1. MnCo (P6̄m2), (112̄0) face, 3.7-Å-thick slab: WC (remark: doubtful) computed energy band gap 0.0 eV
2. Cs2AgSbCl6 double perovskite (Fm-3m): PBEsol+D3 electron band mass 0.35 m_e
3. HfZrO4 (P21), (001) surface, 5.3 Å film: PBE ionization energy 3.9 eV
4. In₆N₅P (P3m1), Sn-for-In substitution (Sn_In) (site 2 of 6), 1 of 24 replaced: PBEsol unit cell dimension a 3.620 Å, length of lattice vector c 17.86 Å, ⟨d⟩ from the doped site to its 4 NNs 2.122 Å, relative variation of the volume per atom 0.204 %
5. In2GaAlSb4 (Cm), (010) surface, 4.5 Å film: PBE electron affinity (EA) 3.8 eV
6. tetragonal spinel lithium zinc niobate (P4₃22): LDA computed widest band gap in the vicinity of the Fermi level 2.862 eV, computed energy separation between the highest filled and lowest empty states 2.862 eV
7. Zr₂CAl MAX phase, (101̄0) face, 14.2-Å-thick slab: PBEsol average DOS within approximately ±0.2 eV of the Fermi level 0.527 states/eV per atom
8. platinum digermanide (Pnnm), (0 0 1) face, 4.4-Å-thick slab: PBEsol surface energy 1.2 J/m²
9. alpha-zirconium nitride iodide, 2D sheet, number of layers: 1: PBE+D3(BJ) cleavage energy Ecl 0.3 J/m²
10. Mg₄Sn₂SiGeN₈ (P1): r2SCANh computed energy band gap 3.4 eV
11. platinum disulfide (P3̄m1), 2D sheet, number of layers: 4: LDA ionization energy 5.5 eV
12. ScCoSi (Pnma), (010) surface, 8.0 Å film: PBE computed energy band gap 0.0 eV
13. orthorhombic PtSi (Pnma), (100) surface, 11.1 Å film: PET-MAD-S 1.6 (machine-learned potential) surface energy 1.5 J/m²
14. Ca2Cu6P5 (Fmmm), Hf substituting for Ca, 1 in 4: r2SCAN energy of substitution 2.3 eV
15. C15 HfW₂, Na-for-Hf substitution (Na_Hf), 1 of 8 replaced: PBEsol unit cell dimension a 7.544 Å, ⟨d⟩ from the doped site to its 16 NNs 3.173 Å, relative variation of the volume per atom 0.102 %
16. Hg₃Li (P6₃/mmc), neutral vacancy on the Hg sublattice (V_Hg), 24-atom cell, Li-rich growth conditions: PET-MAD-S 1.6 (machine-learned potential) ΔEf 0.0 eV
17. GaSb, (11-20) film, about 8 Å thick, with P for the outermost Sb: LDA computed minimum direct band gap 1.205 eV
18. Zr2W2C3 (R3m), neutral W vacancy (site 1 of 2), 28-atom cell, from the pure elements: r2SCAN ΔEf 3.3 eV
19. silicon: r2SCAN volume per atom 20 A^3/atom; vs experiment: volume = 20.02 Å³/atom (298 K, diffraction)
20. HgPBr (Cm), sheet, 1 layer: PBE+D3(BJ) formation enthalpy 0.1 eV/atom
21. Al5P2As3 (R3m), (11-20) surface, 4.0 Å film: r2SCAN ionization energy 6.1 eV
22. molybdenum, (1 1 1) face, 4.6-Å-thick slab: LDA (VWN) (remark: doubtful: it includes the strain energy of another functional's geometry) surface energy 3.4 J/m²; vs experiment: Mo (Im-3m): mean surface energy = 1.96 J/m² (at melting point)
23. CdZn₃S₃Se (Cm): PBE+D3(BJ) computed widest band gap in the vicinity of the Fermi level 1.490 eV, computed energy separation between the highest filled and lowest empty states 1.490 eV
24. ordered SnS₁.₅Se₀.₅, Zr-for-Sn substitution (Zr_Sn) (next to 5 S and 1 Se) in a sheet, 1 of 12 replaced: r2SCAN ionization energy 6.5 eV